First-principles data

Formula, Symmetry, Method, Result, experiment
LuOF, I41md, HSE06, calculated min. direct gap 5.83 eV, -
BiCuOI2, P4/nmm, HSE06, calculated min. direct gap 0.98 eV, -
ordered CsMg0.5Hg0.5F3, "Fm-3m, #225", HSEsol, calculated min. direct gap 5.09 eV; calculated band gap including spin-orbit coupling 4.99 eV; crystallographic density Dx 6.21 g/cc; decomposition energy (negative if stable) 1 meV atom⁻¹, -
Fr2TlScCl6, Fm-3m, HSEsol, calculated min. direct gap 4.61 eV; calculated band gap including spin-orbit coupling 4.47 eV; crystallographic density Dx 4.53 g/cc; decomposition energy (negative if stable) 0 meV atom⁻¹, -
C2O6RbTi, "R-3m, #166", r²SCAN+rVV10, calculated min. direct gap 0.80 eV, -
lanthanum sulfoiodide, "Pnma, #62", PBE, calculated min. direct gap 2.10 eV, -
demartinite (KSF), -, HSE06, calculated min. direct gap 9.63 eV; crystallographic density Dx 2.80 g/cc; decomposition energy (negative if stable) -59 meV atom⁻¹, "K2SiF6 (Fm-3m): optical gap = 9.6 eV (powder, 7.3 K, exciton peak in synchrotron VUV luminescence excitation spectrum); K2SiF6 (hieratite, Fm-3m): density = 2.67 g/cm³"
(AsCl3)(AsOCl3), P-1, r²SCAN+rVV10, calculated min. direct gap 2.43 eV, -